{"compound": "CdS", "space_group": "P63mc", "system": "in the CdSe lattice", "method": "PBE", "K0 [GPa]": 27, "measured": "unstrained CdS (hexagonal, P63mc): bulk modulus 61.4 GPa (single crystal, 293 K, Reuss value from single-crystal elastic constants)"}
{"compound": "hcp Ni", "method": "PBE", "νH": 0.325, "polycrystalline longitudinal elastic wave velocity vl [km/s]": 5.790, "polycrystalline shear wave velocity [km/s]": 2.947, "Debye characteristic temperature from elastic data [K]": 443.4, "measured": "Ni (Fm-3m): longitudinal speed of sound 5480 m/s (polycrystal, unmagnetized), transverse speed of sound 2960 m/s (from measured elastic properties), Debye temperature 440 K (calorimetric, fit at T near theta/2); Ni (fcc, Fm-3m): Poisson's ratio 0.32 (polycrystal, derived from measured elastic moduli)"}
{"compound": "GaBP2", "space_group": "R3m", "system": "under uniaxial strain of +1% in the [0001] direction, other dimensions fixed", "method": "PBEsol", "average nearest-neighbor distance ⟨dNN⟩ [Å]": 2.076, "shortest B–neighbor distance in the first coordination shell [Å]": 1.968, "maximum first-shell bond length around boron [Å]": 2.116}
{"compound": "fcc Cu", "method": "LDA", "K0 [GPa]": 186, "measured": "bulk modulus 137 GPa"}
{"compound": "AsSbSeTe2", "system": "two-dimensional structure", "method": "PBE", "remark": "without LO-TO splitting", "highest optical phonon frequency at Γ [cm⁻¹]": 199}
{"compound": "CdGe2I6", "space_group": "P-3m1", "system": "+2% biaxial strain in the (0001) plane", "method": "rev-vdW-DF2", "a [Å]": 4.329, "c lattice constant [Å]": 20.41, "density [g/cm^3]": 5.108, "average nearest-neighbor distance ⟨dNN⟩ [Å]": 3.034, "shortest Ge–neighbor distance in the first coordination shell [Å]": 3.037, "maximum first-shell bond length around germanium [Å]": 3.039}
{"compound": "Pb2HfTiO6", "space_group": "Pmm2", "method": "LAK", "remark": "doubtful", "mh* (harmonic average over directions) [m_e]": 0.562}
{"compound": "β-cristobalite SiO2", "space_group": "I-42d", "system": "biaxial ε∥ = +1.5%, (001) plane", "method": "PBE", "a [Å]": 5.117, "c lattice constant [Å]": 7.345, "density [g/cm^3]": 2.075, "average nearest-neighbor distance ⟨dNN⟩ [Å]": 1.625, "shortest Si–neighbor distance in the first coordination shell [Å]": 1.625, "maximum first-shell bond length around silicon [Å]": 1.625, "measured": "unstrained SiO2 (phase not stated): density 2.6 g/cm³ (not fused silica); unstrained SiO2 (β-cristobalite, I-42d): a = 5.07, c = 7.17 Å"}
{"compound": "SrSnHf2O6", "space_group": "P4/mmm", "system": "P = 2 GPa", "method": "PET-OMat-S (machine-learned potential)", "volume [Å³/atom]": 14.0}
{"compound": "GeBi2Te4", "system": "two-dimensional structure, -1% uniaxial strain along the shortest lattice vector", "method": "PBEsol", "remark": "doubtful", "EA [eV]": 4.32}
{"compound": "W2Nb2Se7Te", "space_group": "P3m1", "method": "GFN1-xTB (tight binding)", "remark": "without LO-TO splitting", "highest optical phonon frequency at Γ [cm⁻¹]": 297}
{"compound": "CdSnS2", "space_group": "P4mm", "method": "rev-vdW-DF2", "formation energy [eV per atom]": -0.37}